First-principles data

1. TiGaTa2C4 (P2/m): DFT (PBEsol) formation energy -0.23 eV/atom
2. LuAlO3 (R3c): WC (remark: doubtful: it includes the strain energy of another functional's geometry) formation energy -3.32 eV/atom
3. NbPt2Se4Te2 (C2/m, no. 12): DFT (PBEsol) (remark: doubtful: it includes the strain energy of another functional's geometry) formation energy -0.26 eV/atom
4. silver mercury gallium fluoride (Ag2HgGaF6) (C2/m, no. 12): r2SCAN+SOC formation energy -1.84 eV/atom
5. Na6OS2 (P-3m1, no. 164): hybrid DFT (HSE06) formation energy -1.11 eV/atom
6. Cu2ZnSnS4 (I-42m): DFT (LDA) (remark: doubtful: it includes the strain energy of another functional's geometry) formation energy -0.56 eV/atom [experiment: Cu2ZnSnS4 (I-4): formation enthalpy -467.6 kJ/mol]
7. Cu2AgSn2 intermetallic (P-3m1, no. 164): PET-OMAD-S (machine-learned potential) formation energy 0.03 eV/atom
8. In2TeSe (P4mm): OFR2 formation energy -0.42 eV/atom
9. perovskite KZnF3 (Pm-3m): DFT (PBEsol) formation energy -2.56 eV/atom
10. TiPtCu intermetallic (P-6m2, no. 187): BLYP formation energy -0.51 eV/atom
11. cesium strontium scandium iodide (CsSrScI6) (P312, no. 149): PET-OMAD-S (machine-learned potential) formation energy -1.62 eV/atom
12. Hf2NiAu intermetallic (P4mm, no. 99): revTPSS (remark: doubtful: it includes the strain energy of another functional's geometry) formation energy -0.41 eV/atom
13. strontium magnesium zinc fluoride (SrMgZn2F8) (Cmmm, no. 65): mBEEF (remark: doubtful: it includes the strain energy of another functional's geometry) formation energy -3.20 eV/atom
14. molybdenum titanium carbide (Mo2TiC3) (I4/mmm, no. 139): DFT (LDA) (remark: doubtful: it includes the strain energy of another functional's geometry) formation energy -0.32 eV/atom
15. Sr2MnSnO6 (I4/m): DFT (PBEsol) formation energy -2.32 eV/atom
16. ScHfGa6 intermetallic (P4/mmm, no. 123): DFT (r2SCAN) formation energy -0.46 eV/atom
17. GaBP2 (P-4m2, no. 115): WC formation energy -0.18 eV/atom
18. Mg4GeSn (R-3m, no. 166): DFT (PBEsol) formation energy -0.24 eV/atom
19. Ta2Nb4Mo5W intermetallic (Cm, no. 8): DFT (PBEsol) formation energy -0.09 eV/atom
20. Cd6Be2Se5Te3 (P3m1, no. 156): DFT (r2SCAN) formation energy -0.61 eV/atom
21. SrAg2SiS4 (I222, no. 23): DFT (r2SCAN) formation energy -1.04 eV/atom
22. HgAl2SeTe3 (P1, no. 1): vdW-DF-cx formation energy -0.46 eV/atom
23. HfTiCoNi (Amm2): hybrid DFT (HSE06) formation energy -0.23 eV/atom
24. magnesium mercury zinc sulfide (Mg2HgZn2S5) (R3m, no. 160): DFT (r2SCAN) formation energy -1.09 eV/atom